Calculated properties

Experimentally, NbRh3 (Pm-3m) has a volume of 14.43 Å³/atom (diffraction).
Task: estimate the r2SCAN+D4 result for NbRh3 (Pm-3m).
Answer: volume per atom 14.3 Å^3/atom

Measurements on YNi2B2C (I4/mmm) find a bulk modulus of 201.6 GPa (single crystal, 77 K, from ultrasonic single-crystal elastic constants).
Q: What does DFT (r2SCAN) give for YNi2B2C (I4/mmm)?
A: The bulk modulus is 195 GPa.

Q: What does vdW-DF-cx give for orthorhombic YFeO<sub>3</sub>?
A: The spin moment per Fe atom is 3.49 Bohr magnetons.

Experimentally, SiP2 (Pa-3) has a = 5.691 Å (diffraction).
Q: What does OFR2 give for cubic SiP<sub>2</sub>?
A: The a-axis length is 5.721 Å.

Q: What does HSE06+D3 give for ZnCo2O4 (Fd-3m)?
A: The volume per atom is 9.2 Å^3/atom.

Q: What does AM05 give for LaCoGe<sub>3</sub> (I4mm)?
A: The magnetization M is 0.00 μB per atom.

Experiment gives ZrB2 (P6/mmm) a volume of 10.18 Å³/atom (diffraction).
Q: What does BLYP give for AlB2-type ZrB2 (P6/mmm)?
A: The volume per atom is 10.6 Å^3/atom.

Experimentally, HfN (Fm-3m) has a C44 of 150 GPa (295 K, neutron scattering).
Task: estimate the PBE0 result for rocksalt HfN (Fm-3m).
Answer: elastic stiffness constant C<sub>33</sub> 626 GPa, elastic stiffness constant C<sub>44</sub> 129 GPa and elastic stiffness constant C<sub>66</sub> 129 GPa